Simulation summary

Within HSE06@PBE, orthorhombic GeMgN2 (100) (Pna21, #33) (8.2 Å thick film) is found to have an E_vac − E_VBM of 5.76 eV.
A 2D slab of ordered AsSbSe0.5Te2.5 (Pm, #6) (2 monolayers) was studied in PBEsol+D3(BJ) (remark: doubtful), where its E_vac − E_VBM equals 4.53 eV.
A 2D slab of HfS3 was studied in GGA-PBEsol, where its E_vac − E_VBM equals 5.88 eV.
zinc blende SZn (110) (9.5 Å thick film) was studied in HSE06@PBE, where its E_vac − E_VBM equals 6.84 eV. Experiment gives it an ionisation energy of 7.5 eV ((110) face, photoemission).
BaFe2OS2 (100) (Pmmn, #59) (5.8 Å thick film) was studied in GGA-PBEsol, where its E_vac − E_VBM equals 3.63 eV.
La3LuO6 (11-20) (P3m1, #156) (5.8 Å thick film) was studied in GGA-PBE, where its E_vac − E_VBM equals 3.83 eV.
Within GGA-PBE, Si5Sn (010) (Imm2, #44) (H-passivated thin film, t = 17.8 Å) is found to have an E_vac − E_VBM of 4.26 eV.
Within GGA-PBEsol, FK (001) (Fm-3m, #225) (21.2 Å thick film) is found to have an E_vac − E_VBM of 6.06 eV. When FK (Fm-3m) is measured, the ionisation energy is 10.44 eV (photoelectric threshold).
Within AM05, the (100) surface of CdHg4Se5 (I-4m2) (6.6 Å film) is found to have an E_vac − E_VBM of 5.37 eV.
Within LDA, zinc blende CdS (110) (F-43m, #216) (6.2 Å thick film) is found to have an E_vac − E_VBM of 5.91 eV. When CdS (phase not stated) is measured, the ionisation energy is 6.7 eV (single crystal, (110) face, 1x1 surface).
ordered Sc0.75Al0.25N (010) (C2/m, #12) (6.2 Å thick film) was studied in optB88-vdW, where its E_vac − E_VBM equals 3.47 eV.
ordered Hg0.5Zn0.5S (11-20) (R3m, #160) (7.9 Å thick film) was studied in r²SCAN, where its E_vac − E_VBM equals 6.12 eV.